Simulation summary

CaNi4P2 (P4_2/mnm) was studied in r2SCAN+rVV10, where its ρ equals 6.34 g/cc, its energy relative to the most stable decomposition products equals 14 meV/atom, its cohesive energy equals 4.86 eV per atom and its density of states at the Fermi level equals 0.61 per eV per atom.
Within r2SCAN meta-GGA, Ni3Fe2Te2O12 (R3) is found to have a ΔH_f of -1.25 eV per atom.
Within r2SCAN meta-GGA, EuGaSi (P-6m2) is found to have a ΔH_f of -0.64 eV per atom.
Within HSE06 hybrid DFT, AgBi2KO4 (C2/m) is found to have a calculated min. direct gap of 3.15 eV, a ρ of 6.33 g/cc and an energy relative to the most stable decomposition products of 22 meV/atom.
Within r2SCAN meta-GGA, Fe4NiP (P-3m1) is found to have a ΔH_f of -0.12 eV per atom.
Al2B2Na2O7 (Cm) was studied in r2SCAN+rVV10, where its ρ equals 2.52 g/cc and its cohesive energy equals 6.04 eV per atom. Experiment gives Al2B2Na2O7 (trigonal, P-31c) a density of 2.532 g/cm³ (powder, calculated from X-ray cell, X-ray Rietveld refinement).
Fe3LiO6 (R3) was studied in r2SCAN meta-GGA, where its ΔH_f equals -1.60 eV per atom.
LiNiFeO3 (P3m1) was studied in r2SCAN meta-GGA, where its V/N equals 9.2 Å³ per atom.
Ca2Cu3Mg (P6_3/mmc) was studied in DFT (PBEsol), where its V/N equals 18.8 Å³ per atom.
Within r2SCAN meta-GGA, NaBeAs (P63/mmc) is found to have a V/N of 18.7 Å³ per atom. In the lab, it shows a volume of 18.85 Å³/atom (diffraction).
F6Li2RbY (Pmma) was studied in r2SCAN meta-GGA, where its ΔH_f equals -3.57 eV per atom.
O3V2 (Ia-3) was studied in r2SCAN meta-GGA, where its V/N equals 10.2 Å³ per atom. Measurements on O3V2 (R-3c) find a volume of 9.88 Å³/atom (diffraction).
Ni6Se2Si (I4mm) was studied in r2SCAN meta-GGA (remark: the magnetic order is undecided), where its highest magnetic moment on any atom equals 0.10 Bohr magnetons, its J_s equals 0.01 T, its Fermi-level spin polarization magnitude equals 9 % and its energy change from FM to the most stable non-FM ordering equals 0.0 meV per magnetic atom.
BaMn2P2 (I4/mmm) (double counting: following, kelvin: 600) was studied in PBEsol+DMFT at 600 K, paramagnetic, where its calculated paramagnetic-phase band gap from dynamical mean-field theory equals 0.0 eV, its maximum persistent local magnetic moment along one axis in the paramagnetic state (DMFT) equals 4.4 Bohr magnetons and its largest equal-time local moment ⟨m_z²⟩^(1/2) from dynamical mean-field theory (DMFT) equals 4.43 Bohr magnetons.
NaAs4O6Br (C2/m) was studied in HSE06 hybrid DFT, where its calculated band gap equals 4.34 eV.
Na2NiO4Ti (Pmma) was studied in r2SCAN+U, where its highest magnetic moment on any atom equals 1.67 Bohr magnetons, its J_s equals 0.00 T and its energy change from FM to the most stable non-FM ordering equals -36 meV per magnetic atom.